Calculated properties

Ti2VS4Se2 (P3m1, trigonal) by PBE+D3(BJ) -> DOS near EF (about ±0.4 eV) 0.410 states/eV per atom, degree of spin polarisation around EF 29.56 %, maximum local spin moment 0.905 Bohr magnetons
mixed-valence perovskite CsAuBr3, substitutional selenium on the bromine site (5-fold site), substitution level 1/18 by r²SCAN+rVV10 -> computed maximum bandgap in the neighbourhood of the Fermi energy 1.140 eV, computed highest occupied to lowest unoccupied eigenvalue gap 0.000 eV; vs measured: undoped CsAuBr3 (I4/mmm): band gap = 1.6 eV (optical measurement)
(0 1 0) Bi2Sb2Te5Se surface (Cm, monoclinic), 6.4 Å thick film by DFT-PBE -> computed energy band gap 0.5 eV
Mo (Im-3m), Mn substituting for Mo, 1 in 32 by DFT-PBE -> DOS near EF (about ±0.4 eV) 0.683 states/eV per atom, degree of spin polarisation around EF 7.93 %, net spin magnetization integrated over the cell 2.644 Bohr magnetons, maximum local spin moment 2.600 Bohr magnetons
Al-Pb compound AlPb (C2/m, monoclinic), (1 0 0)-oriented surface, 15.8 Å thick film by BLYP -> DOS near EF (about ±0.2 eV) 0.480 states/eV per atom
(0 0 1) monoclinic strontium chromate surface, 6.9 Å thick film by DFT-PBEsol (remark: doubtful) -> valence band maximum below the vacuum level 7.4 eV
tantalum niobium carbide TaNbC2 (R-3m, rhombohedral), substitutional manganese on the tantalum site, substitution level 1/7 by SevenNet-l3i5 (machine-learned potential) -> energy of substitution 2.4 eV
Nb2AsP (Imm2), (010) surface, 8.5 Å film by RPBE -> DOS near EF (about ±0.2 eV) 0.719 states/eV per atom
Ga2AlP2As (P3m1), Sn substituting for As, 1 in 4 by DFT-PBEsol (remark: doubtful: the moment doesn't fit the electron count, so bands are partly filled on this k-mesh) -> net spin magnetization integrated over the cell 0.553 Bohr magnetons, maximum local spin moment 0.139 Bohr magnetons
Ti-Pd compound Ti3Pd5 (P4/mmm, tetragonal), (1 1 0)-oriented surface, 11.7 Å thick film by DFT-PBE -> electron work function 4.3 eV
HfNb2CN2 (P-3m1, trigonal), substitutional zirconium on the niobium site, 25% Zr-doped by DFT-PBE -> DOS near EF (about ±0.4 eV) 0.336 states/eV per atom
Ru-Cu-Al compound RuCuAl4 (R-3m, rhombohedral) by DFT-PBEsol -> DOS near EF (about ±0.4 eV) 0.403 states/eV per atom
SnGe2 (P3m1), neutral Ge-on-Sn antisite (site 2 of 2), 24-atom cell by DFT-r2SCAN -> DOS near EF (about ±0.4 eV) 0.058 states/eV per atom
SrN2 (strontium diazenide) (I4/mmm, tetragonal), (1 1 0)-oriented surface, 13.6 Å thick film by DFT (LDA) -> electron work function 1.5 eV
zirconium titanium silicide ZrTiSi2 (P2_1/m, monoclinic) by PET-MAD-S 1.6 (machine-learned potential) (remark: without LO-TO splitting) -> ω_max(Γ) 422 cm^-1
Rh-Co compound RhCo (P-6m2, hexagonal), neutral cobalt monovacancy, +2% biaxial (0001) strain, 36-atom supercell, Co-rich conditions by DFT-PBEsol -> defect formation enthalpy ΔHf 1.9 eV
AgSnTeSe (R3m, rhombohedral) by MACE-MPA-0 (machine-learned potential) -> lowest optical phonon frequency at Γ (imaginary shown as negative) 67.88 cm^-1
TlYS2 (R-3m), neutral Cu interstitial, 28-atom cell, from the pure elements by DFT-r2SCAN -> defect formation enthalpy ΔHf 2.0 eV
(1 0 0) Ti5C2N3 surface (C2/m, monoclinic), 13.4 Å thick film by DFT-PBEsol -> electron work function 3.3 eV
theta-tantalum nitride (P-6m2, hexagonal), neutral tantalum monovacancy, supercell of 36 atoms, under nitrogen-rich conditions by DFT-PBEsol -> defect formation enthalpy ΔHf 1.1 eV
TiZrN2 (P4/mmm) by DFT-r2SCAN -> volume per atom 11 Å³ per atom
MgAl4 (P-1), (010) surface, 4.7 Å film by DFT (LDA) -> electron work function 4.1 eV
(10-10) C14 HfAl2 surface, 9.0 Å thick film by DFT-PBEsol -> electron work function 4.0 eV
(1 1 0) rock-salt zirconium nitride surface (Fm-3m, cubic), 8.0 Å thick film by PET-OMat-S (machine-learned potential) -> specific surface energy 2.3 J/m²